Simulation summary

At the rVV10 level, C10H12N2 (P2_1/c) (pressure: 2 GPa) shows a theoretical smallest valence-to-conduction band gap at the same k-point of 3.663 eV.
According to HSE06 hybrid DFT, ZrSnSSe3 (Cm) (remark: doubtful) has a theoretical smallest valence-to-conduction band gap at the same k-point of 0.755 eV.
At the HSE06 hybrid DFT level, BAl3P2As2 (Cmm2) shows a theoretical smallest valence-to-conduction band gap at the same k-point of 1.556 eV.
At the HSE06 hybrid DFT level, Ge2Bi2S5 (P-3m1) (under biaxial strain of +2.4% in the (0001) plane) shows a theoretical smallest valence-to-conduction band gap at the same k-point of 1.048 eV and an optical transition energy (median) of 3.226 eV.
According to MN15, C6H12N2O4 (P-1) has a theoretical smallest valence-to-conduction band gap at the same k-point of 6.911 eV and an optical transition energy (median) of 16.37 eV.
At the r2SCAN meta-GGA level, Cu2SiSe3 (Cc) (under biaxial strain of +1.5% in the (100) plane) shows a theoretical smallest valence-to-conduction band gap at the same k-point of 0.575 eV.
According to HSE06+D3(BJ), TlGaSeTe (R3m) has a theoretical smallest valence-to-conduction band gap at the same k-point of 0.162 eV.
At the AM05 level, Ba9Ge4O (I4/m) (remark: doubtful: the gap is so narrow that the bands may be crossed or inverted) shows a theoretical smallest valence-to-conduction band gap at the same k-point of 0.197 eV.
At the PBEsol+D3 level, H2TeNF5 (P2_1) (pressure: 1.5 GPa) shows a theoretical smallest valence-to-conduction band gap at the same k-point of 2.362 eV.
At the r²SCANh level, PbIn2SnO6 (R-3) (pressure: 1.5 GPa) shows a theoretical smallest valence-to-conduction band gap at the same k-point of 3.088 eV.
At the HSE06 hybrid DFT level, body-centered tetragonal NbO2 (I4_1/a) (pressure: 6 GPa) shows a theoretical smallest valence-to-conduction band gap at the same k-point of 1.612 eV.
According to vdW-DF, ordered Zr2FePtSb0.5As1.5 (C2) has a theoretical smallest valence-to-conduction band gap at the same k-point of 1.070 eV.
According to HSE06+D3(BJ), C5H5N3O (P-1) has a theoretical smallest valence-to-conduction band gap at the same k-point of 3.934 eV.
According to HSE06 hybrid DFT, cubic MgO2 has a theoretical smallest valence-to-conduction band gap at the same k-point of 6.647 eV. As measured, MgO2 (Pa-3) has an optical gap of 4.41 eV (nanostructure, UV-Vis absorption).
At the GW (G0W0 from r²SCAN) level, ScGaB2O6 (R-3) shows a theoretical smallest valence-to-conduction band gap at the same k-point of 7.663 eV.
According to HSE06 hybrid DFT, LiAlS2 (R-3m) has a theoretical smallest valence-to-conduction band gap at the same k-point of 3.448 eV.